Pd$_2$MnNb [P4/mmm] by r2SCAN => net magnetization 0.35 T, spin polarisation at the Fermi level -88 %
U$_3$PaNa$_4$N$_8$ [R-3m] by r2SCAN => net magnetization 0.048 T
PuSrO$_4$ [C2/m] by r2SCAN => net magnetization 0.29 T
IrFeY [Imma] by r2SCAN => net magnetization 0.60 T, spin polarisation at the Fermi level -30 %
FeLi$_2$Si$_4$O$_{10}$ [P-1] by r2SCAN+U => net magnetization 0.23 T
CrK$_2$Sb$_2$S$_6$ [C2/m] by r2SCAN+rVV10 => net magnetization 0.094 T, spin polarisation at the Fermi level 51 %
Ir$_3$RhEu$_2$ [R-3m] by r2SCAN => net magnetization 1.31 T, spin polarisation at the Fermi level 75 %
Cs2VF6 [Immm] by r2SCAN+U => net magnetization 0.064 T
ZnNiSnO$_9$P$_2$ [Pnma] by r2SCAN+U => net magnetization 0.14 T
Ag$_2$MnO$_6$P [C2/m] by r2SCAN+U => net magnetization 0.19 T, spin polarisation at the Fermi level 100 %
Rb$_3$OsO$_6$H$_2$ [P2$_1$/m] by r2SCAN => net magnetization 0.060 T
FeMnB$_2$ [Pmn2$_1$] by r2SCAN => net magnetization 1.48 T, spin polarisation at the Fermi level -30 % [observed: FeMnB2 (alloy, Pnma): saturation moment per atom 0.6816 μB (magnetometry)]
Co$_4$GdB$_4$ [P4$_2$/nmc] by r2SCAN => net magnetization 1.28 T, spin polarisation at the Fermi level 63 %
TiF [P3m1] by r2SCAN+U+rVV10 => net magnetization 0.009 T, spin polarisation at the Fermi level 3 %
C$_{18}$H$_{12}$CuN$_6$S$_4$ [P-1] by r2SCAN+rVV10 => net magnetization 0.023 T
NpUSr$_2$S$_6$ [P2$_1$/c] by r2SCAN+rVV10 => net magnetization 0.22 T
Mn2TiGa [P4/mmm] by r2SCAN => net magnetization 0.76 T, spin polarisation at the Fermi level -23 %
UPt4Ge12 [Im-3] by r2SCAN => net magnetization 0.077 T, spin polarisation at the Fermi level 6 %
CsAgScCl6 [C2] by r2SCAN+rVV10 => net magnetization 0.040 T
UCsSe$_2$ [R-3m] by r2SCAN+rVV10 => net magnetization 0.26 T, spin polarisation at the Fermi level 100 %
InRh$_2$Sc$_6$ [Immm] by r2SCAN => net magnetization 0.023 T, spin polarisation at the Fermi level -9 %
Ta$_2$YbLi$_2$O$_7$ [I4/mmm] by r2SCAN => net magnetization 0.008 T, spin polarisation at the Fermi level -85 %
Pt$_{12}$CrHf$_3$ [P4/mmm] by r2SCAN => net magnetization 0.16 T, spin polarisation at the Fermi level 38 %
Al$_3$Ir$_2$CoZrHf$_2$ [Amm2] by r2SCAN => net magnetization 0.062 T, spin polarisation at the Fermi level 5 %